Calculated properties

## cubic TiS2, biaxially strained by -2.25% in the (110) plane
PET-MAD-S 1.6+D3(BJ) (machine-learned potential) results
E_strain: 7.592 meV/atom
average in-plane stress (tensile positive): -2.885 GPa

## Li2CuBiS4 [I-42m]
PET-MAD-S 1.6 (machine-learned potential) results
K_0: 43 GPa

## CaMg3H4P4 [P2, #3]
PBEsol results
transverse wave speed c_T in a polycrystalline solid: 2.670 km s⁻¹
Θ_D (elastic): 343.0 K

## MgAuZn2 [I4/mmm, #139]
PBEsol results
volume per atom: 15.5 Å³/atom

## Hf2TaN3 [Immm, #71]
HSE06 results
volume per atom: 11.2 Å³/atom

## NaLiTe [P4/nmm]
PBEsol results
K_0: 25 GPa

## Ag2ZrF6 [P-31m, #162]
HSE06 results
lowest zone-centre optic mode frequency (negative when imaginary): 31.12 cm⁻¹

## TiSn3O8 [C222, #21]
HSE06 results
calculated bandgap: 4.52 eV

## ScCuIn [P6_3/mmc, #194]
HSEsol results
calculated bandgap: 0.00 eV

## ordered GeTe0.5Se0.5 [Pm, #6]
PET-OMAD-S (machine-learned potential) results
K_0: 42 GPa
measured: GeTe0.5Se0.5 (alloy, R3m): bulk modulus 43 GPa (synchrotron powder XRD in a diamond anvil cell)

## La2InSn [P4/mmm, #123]
HSE06 results
remark: without LO-TO splitting
highest phonon wavenumber at q = 0 (without LO–TO splitting): 131 cm⁻¹

## LiTiRhPb [F-43m, #216]
PBEsol on HSE06 bands + spin-orbit coupling results
hole mobility μ_h at 300 K (averaged over directions): 20.13 cm²/Vs